Task: estimate the r2SCAN+D3(BJ) result for NbW2MoSe8 (space group Pmm2) (-1.5% equibiaxial strain in (010)).
Answer: mean atomic volume 20.3 Å3/atom

Task: estimate the PBE+U result for palmierite-type barium orthovanadate.
Answer: mean atomic volume 16.5 Å3/atom
When it is measured, the volume is 15.88 Å³/atom (diffraction).

Q: What does GFN1-xTB (tight binding) give for indium(III) nitride (space group F-43m) (+2% equibiaxial strain in (111))?
A: The mean atomic volume is 17.8 Å3/atom.
When unstrained InN (P63mc) is measured, the volume is 15.39 Å³/atom (diffraction).

Q: What does PBEsol give for Pt3In2 (space group P6_3/mmc) (-0.75% uniaxial strain parallel to [0001])?
A: The mean atomic volume is 18.4 Å3/atom.

Q: What does PBE give for Mn2CoPd (space group P4/mmm)?
A: The mean atomic volume is 13.5 Å3/atom.

Q: What does revPBE+D3(BJ) give for PbSnPAs (space group R3m)?
A: The mean atomic volume is 32.2 Å3/atom.

Task: estimate the PBE result for Mn2FeO3 (space group P2/m) (-2.25% equibiaxial strain in (001)).
Answer: mean atomic volume 10.3 Å3/atom

Task: estimate the PBE+D3(BJ) result for AlYO3 (space group P3m1).
Answer: mean atomic volume 12.0 Å3/atom
As measured, AlYO3 (P63/mmc) has a volume of 12.34 Å³/atom (diffraction).